First-principles data

vdW-DF-cx gives Bi4Re2O13 [P21] a calculated electronic band gap of 2.86 eV. DFT (r2SCAN) predicts that Hf2Zr2S3 [P-3m1] has a calculated electronic band gap of 0.00 eV. hybrid DFT (HSE06) gives ScCr3Se4S2 [P-1] a calculated electronic band gap of 0.71 eV. r²SCAN+rVV10 gives K2TaMo5S6 [Pm] a calculated electronic band gap of 0.00 eV. hybrid DFT (HSE06) predicts that LiAgAs2Te4 [P21/m] has a calculated electronic band gap of 1.04 eV. r²SCAN+rVV10 gives RhNbTe2 [Cmce] a calculated electronic band gap of 0.00 eV. hybrid DFT (HSE06) predicts that GeS [Cmcm] has a calculated electronic band gap of 0.60 eV. As measured, GeS (orthorhombic distorted rocksalt, Pnma) has a band gap of 1.7 eV. hybrid DFT (HSE06) gives demicheleite-(I) (BiSI) a calculated electronic band gap of 2.41 eV. In experiments on it, the optical gap is 1.58 eV (light polarised E perpendicular to c). r²SCAN+rVV10 predicts that half-Heusler ZrRhBi has a calculated electronic band gap of 1.15 eV. hybrid DFT (HSE06) gives 3R-CuAlO2 a calculated electronic band gap of 3.44 eV. DFT (r2SCAN) predicts that PtAu [P4/mmm] has a calculated electronic band gap of 0.00 eV. Experiment gives Au0.5Pt0.5 (alloy) a band gap of 0 eV (metallic, no gap). r²SCAN+rVV10 predicts that NbTeI [C2/m] has a calculated electronic band gap of 0.00 eV. r²SCAN+rVV10 gives K4Po3 [P63/mmc] a calculated electronic band gap of 0.96 eV. GW (G₀W₀@r²SCAN) predicts that delafossite AgScO2 [R-3m] has a calculated electronic band gap of 3.71 eV. Measurements on it find an optical gap of 3.8 eV (powder, diffuse reflectance). DFT (r2SCAN) predicts that CsBiO2 [P-3m1] has a calculated electronic band gap of 1.67 eV. hybrid DFT (HSE06) gives PbHg2F6 [P-3m1] a calculated electronic band gap of 2.66 eV. G0W0 with spin-orbit coupling predicts that LiSbS2 [R-3] has a calculated electronic band gap of 2.30 eV. hybrid DFT (HSE06) predicts that LaBi3O4Cl4 [Amm2] has a calculated electronic band gap of 3.63 eV. DD-r²SCANH predicts that LiBeB2N3 [Cm] has a calculated electronic band gap of 5.16 eV. HSE06+D3 gives YAsBr6 [R3] a calculated electronic band gap of 4.02 eV. r²SCAN+rVV10 gives KAuBr2 [I4/mcm] a calculated electronic band gap of 2.81 eV. optB86b-vdW gives ordered ZrTe0.5Se0.5 [P-6m2] a calculated electronic band gap of 0.00 eV. DD-r²SCANH with spin-orbit coupling gives ZrO2 [P21/m] a calculated electronic band gap of 6.70 eV. Experimentally, ZrO2 (phase not stated) has a band gap of 5.7 eV (approximate). an optimally tuned hybrid with spin-orbit coupling gives Pb2HgBr6 [P-1] a calculated electronic band gap of 3.98 eV. DD-r²SCANH with spin-orbit coupling gives Zn3TeO6 [R3] a calculated electronic band gap of 4.38 eV. DFT (r2SCAN) gives Cs2Te4O9 [R3m] a calculated electronic band gap of 1.33 eV. hybrid DFT (HSE06) predicts that CsScTe2 [P63/mmc] has a calculated electronic band gap of 1.57 eV. hybrid DFT (HSE06) gives BaHgS2 [Cmc21] a calculated electronic band gap of 1.99 eV. hybrid DFT (HSE06) gives spinel ZnAl2S4 a calculated electronic band gap of 3.43 eV. In experiments on it, the band gap is 3.42 eV (spinel). DFT (r2SCAN) gives CaPd2Zn2 [I4/mmm] a calculated electronic band gap of 0.00 eV. DFT (r2SCAN) gives Th2CN [R-3m] a calculated electronic band gap of 0.00 eV. DD-r²SCANH with spin-orbit coupling predicts that LiTl2InF6 [Fm-3m] has a calculated electronic band gap of 6.70 eV.